DFT results

AlC4Cs2O12Sc (P-1)
functional: SCAN
electron band mass: 1.91 m_0

2H-gallium(III) arsenide
functional: r²SCAN+D4
calculated E_g^dir: 1.039 eV
lab value: GaAs (F-43m): band gap 1.43 eV (bulk)

Cl6K2NaY (R-3), (0001) biaxial strain, ε = +1.5%
functional: r2SCAN meta-GGA
strong-absorption onset (α = 10 μm⁻¹): 5.974 eV
optical reflectivity at a wavelength of 589 nm: 6.466 %
optical constant n at 589 nm: 1.682
extinction coefficient κ (λ = 589 nm): 0.000
optical constant n at 193 nm: 2.134
extinction coefficient κ (λ = 193 nm): 0.897

Rh2FeSe6 (C2/m)
functional: r2SCAN meta-GGA
remark: doubtful: it includes the strain energy of another functional's geometry
E_f: -0.41 eV atom⁻¹

Ga4Se5Te (C2), at the lattice parameters of Sc4TeSe5
functional: HSE06 hybrid DFT
calculated E_gap: 0.00 eV

AlBGa3N5 (R3m)
functional: DFT-LDA
calculated E_g^dir: 2.679 eV

CrGeIr2 (Fm-3m)
functional: WC
E_f: -0.01 eV atom⁻¹

OsRb3Se4 (I4/mmm)
functional: HSE06 hybrid DFT
remark: doubtful: it includes the strain energy of another functional's geometry
E_f: -0.50 eV atom⁻¹

C4H8N2O4 (C2/m)
functional: HSE06+D3
remark: doubtful: two programs disagree under rVV10
c-axis lattice parameter: 4.228 Å
lab value: a = 8.205, b = 10.506, c = 4.146 Å (X-ray diffraction, on the paper's own axes)

cubic perovskite BTO
functional: DFT (PBEsol)
volume: 12.6 Å3/atom
lab value: volume 12.86 Å³/atom (diffraction)

MnN2Se2 (P-3m1), (0001) biaxial strain, ε = +3%
functional: DFT-LDA
net magnetization: 0.58 μB/atom

LiLa2TaO6 (P21/c), +1.2% shear strain between [100] and [010]
functional: DD-RSH-CAM
calculated E_gap: 6.90 eV

MnB4 (Pnnm)
functional: r2SCAN meta-GGA
near-Fermi-level density of states (DOS, window half-width ≈ 0.2 eV): 0.118 states/eV per atom
DOS spin polarization near E_F: -1.11 %
highest spin magnetic moment among all atomic sites: 0.741 μ_B

Ge9Pb (I-4m2)
functional: MACE-MPA-0 (machine-learned potential)
E_f: 0.07 eV atom⁻¹

Mn2Ni2Pt3 (R3m)
functional: DFT (PBEsol)
calculated E_gap: 0.00 eV

NaTiS2 (P-3m1)
functional: DFT (PBEsol)
volume: 17.6 Å3/atom
lab value: NaTiS2 (R-3m): volume 17.87 Å³/atom (diffraction)